* orthorhombic Hf4Zr2GaSb2 (Amm2): BEEF-vdW volume 21.6 Å³/atom
* cubic CeS2 (Fm-3m): PBEsol volume 22.5 Å³/atom [measured: CeS2 (Pnma): volume = 22.42 Å³/atom (diffraction)]
* Ir8Ag5Rh (Amm2): r²SCAN volume 15.3 Å³/atom
* tetragonal Pt8In (I4/mmm): PET-MAD-S 1.6 (machine-learned potential) volume 15.7 Å³/atom
* tetragonal MoRu2Al (P4/mmm): PET-OMat-S (machine-learned potential) volume 14.1 Å³/atom
* RuO2 (P42/mnm): PBEsol volume 10.3 Å³/atom [measured: volume = 10.45 Å³/atom (diffraction)]
* cubic VRuIrGa (F-43m): PBEsol volume 13.4 Å³/atom
* C15 LaIr2: PBEsol volume 18.6 Å³/atom [measured: volume = 18.92 Å³/atom (diffraction)]
* orthorhombic Y2Ni3B6 (Cmmm): PBEsol volume 10.3 Å³/atom
* AlB2N2P (I-4m2): PET-OMat-S (machine-learned potential) volume 9.5 Å³/atom
* orthorhombic Co2ZnSi (Cmmm): HSE06 volume 10.8 Å³/atom
* NaLiS2 (I-4m2): r²SCAN volume 25.5 Å³/atom
* tetragonal Nb4VMn5 (P4/mmm): PBEsol volume 13.4 Å³/atom
* tetragonal NaCu2CaYS4 (P-42m): PET-OMAD-S (machine-learned potential) volume 22.9 Å³/atom
* InAl3As2Sb2 (P3m1): MACE-MPA-0 (machine-learned potential) volume 27.8 Å³/atom
* tetragonal Rh3Al (I4/mmm): PET-MAD-S 1.6 (machine-learned potential) volume 13.6 Å³/atom